Calculated properties

crystal & symmetry & system & functional & remark & result & measured \\
\hline
NaTiS2 & P-3m1 & - & r²SCAN-L & - & energy of formation -1.54 eV per atom & - \\
triclinic Co$_2$Ni$_3$Pt$_5$Cu$_6$ & P1, no. 1 & P1 ordering, 41% unlike pairs & PBEsol & - & energy of formation 0.01 eV per atom & - \\
tetragonal AuPbSeF & P4/nmm, no. 129 & - & PBEsol & - & calculated smallest direct gap 0.867 eV & - \\
orthorhombic Hf$_3$MoC$_3$N & Amm2, no. 38 & - & AM05 & doubtful: it includes the strain energy of another functional's geometry & energy of formation -1.04 eV per atom & - \\
monoclinic Cd$_2$Al$_3$GaTe$_8$ & C2, no. 5 & - & r2SCAN & - & mean distance from the Cd site to its 4 nearest neighbours 2.844 Å & - \\
trigonal RbHgTlCl$_6$ & P312, no. 149 & - & BLYP & - & lowest optical phonon at the zone centre (negative if imaginary) 32.76 cm⁻¹ & - \\
orthorhombic Ca$_4$RhSn$_3$ & Pmm2, no. 25 & - & PBEsol & doubtful: it relaxed to a cell whose proportions differ from the given one's by over 8% & density of states within about 0.2 eV of the Fermi level 0.573 states/eV per atom & - \\
Ru2Ir9Co & P4/mmm & at 1.5 GPa & r2SCAN & - & density of states within about 0.4 eV of the Fermi level 0.919 states/eV per atom; spin polarisation near the Fermi level -2.54 %; largest spin moment on one atom 1.977 μB & - \\
CoPtPd2Si5 & P3m1 & +3% uniaxial strain along [0001] & r²SCAN+SOC & doubtful & energy relative to the unstrained cell 4.699 meV/atom & - \\
AuCu3-type UPb3 & Pm-3m & - & HSE06 & - & calculated band gap 0.00 eV & band gap = 0 eV (a metal, no gap) \\
ScIr2In & Fm-3m & - & r2SCAN & - & energy of formation -0.75 eV per atom & - \\
trigonal PS$_2$ & P-3m1, no. 164 & in the AsS$_2$ lattice & HSE06+D3(BJ) & - & density of states within about 0.2 eV of the Fermi level 0.341 states/eV per atom; mean Fermi velocity 6.980 10⁵ m/s & - \\
orthorhombic PtPdAgIn & Pmmm, no. 47 & - & HSE06 & - & density of states within about 0.2 eV of the Fermi level 0.188 states/eV per atom & - \\
powellite (calcium molybdate) & - & under 4 GPa & PBEsol & - & calculated band gap 3.32 eV & CaMoO4 (I41/a) at ambient pressure: band gap = 4.76 eV (single crystal, optical absorption edge) \\
tetragonal Pd$_9$NiAg$_2$ & P4/mmm, no. 123 & under biaxial strain of -3% in the (001) plane & MACE-MPA-0 (machine-learned potential) & - & energy relative to the unstrained cell 12.48 meV/atom; mean in-plane stress, positive in tension -4.729 GPa & - \\
hexagonal Al$_4$InGaN$_2$ & P-6m2, no. 187 & - & r2SCAN & - & density 4.939 g/cm³; mean distance to the nearest neighbour 2.238 Å; lattice constant a 2.936 Å; lattice constant c 14.43 Å; mean distance from the Al site to its 3 nearest neighbours 2.073 Å & - \\
tetragonal TiCo$_4$Ge$_3$ & I4/mmm, no. 139 & - & PBEsol & - & volume 11.9 Å³ per atom & - \\
orthorhombic SrCaPd$_2$O$_6$ & Amm2, no. 38 & uniaxially strained by -1.6% along [010] & r2SCAN & doubtful & mean electron mass 1.42 electron masses & - \\
NiPtOCl2 & C2/c & - & MACE-MPA-0 (machine-learned potential) & doubtful: it relaxed to a cell whose proportions differ from the given one's by over 8% & shear modulus (Hill average) 8.64 GPa; Young's modulus (Hill average) 23.42 GPa; Poisson's ratio (Hill average) 0.355; longitudinal speed of sound in a polycrystal 2.697 km/s; transverse speed of sound in a polycrystal 1.279 km/s; elastic Debye temperature 154.3 K & - \\
Ge2Si7C & Imm2 & +3% shear strain between [010] and [100] & r2SCAN & - & energy relative to the unstrained cell 2.981 meV/atom; shear stress 1.725 GPa & - \\
TiNb15 & Pm-3m & +0.8% biaxial strain in the (110) plane & MS1 & - & density of states within about 0.4 eV of the Fermi level 1.445 states/eV per atom & - \\
CrPt4AuP & P4/mmm & - & PET-OMat-S (machine-learned potential) & - & lowest optical phonon at the zone centre (negative if imaginary) 51.23 cm⁻¹ & - \\
hexagonal Nb$_2$MoCrN$_4$ & P-6m2, no. 187 & - & LDA & - & density of states within about 0.2 eV of the Fermi level 0.445 states/eV per atom & - \\
rhombohedral CsPtF$_6$ & R-3m, no. 166 & uniaxially strained by -3% along [1-100] & r2SCAN & doubtful: the cells may differ in a second way, such as a distortion that only some of them made, so their differences needn't come from the stated change & density of states within about 0.2 eV of the Fermi level 1.593 states/eV per atom; energy relative to the unstrained cell 1.691 meV/atom; uniaxial stress, positive in tension -0.786 GPa & - \\